We ran HSE06+D3(BJ) on a free-standing 2D crystal of orthorhombic silicon diphosphide (#62) (3 layers) and found that its calculated bandgap energy is 2.03 eV. When bulk SiP2 (Pnma) is measured, the optical gap is 2.06 eV (5.5 K, A-exciton photoluminescence).
When a Si atom occupying an As lattice site (site 1 of 2) in As₂In₃Sb (#186) (1 in 12) is calculated with SevenNet-0 (machine-learned potential), the ΔE_sub is 0.94 eV.
We ran DFT-PBEsol on a Ti atom occupying a Zr lattice site in Ba₂ScZrO₆ (barium scandium zirconium oxide) (#225) (1 in 4) (remark: doubtful) and found that its average DOS within approximately ±0.4 eV of the Fermi level is 0.659 states/eV per atom.
When a neutral Sn-on-Au antisite (4-fold site) in Ba2Au3Zn4Sn (C222) (30-atom cell, from the pure elements) is calculated with optPBE-vdW (remark: doubtful: it includes the strain energy of another functional's geometry), the E_f is 0.36 eV.
We ran HISS on the (110) surface of Zr4FeGa (P4/mcc) (13.7 Å film) and found that its electron work function is 3.09 eV.
We ran r²SCAN+D3(BJ) on monoclinic sodium hexafluoroscandate and found that its formation enthalpy is -3.55 eV per atom.
When the Mg-La-Ni-Au compound Mg₄La₂NiAu (#38) is calculated with MS1, the average DOS within approximately ±0.2 eV of the Fermi level is 0.554 states/eV per atom.
We ran DFT-r2SCAN on an In atom occupying an Al lattice site (next to 12 Al) in Cu-Al compound Cu₂Al₅ (#166) (1 in 35) and found that its ΔE_sub is 0.93 eV.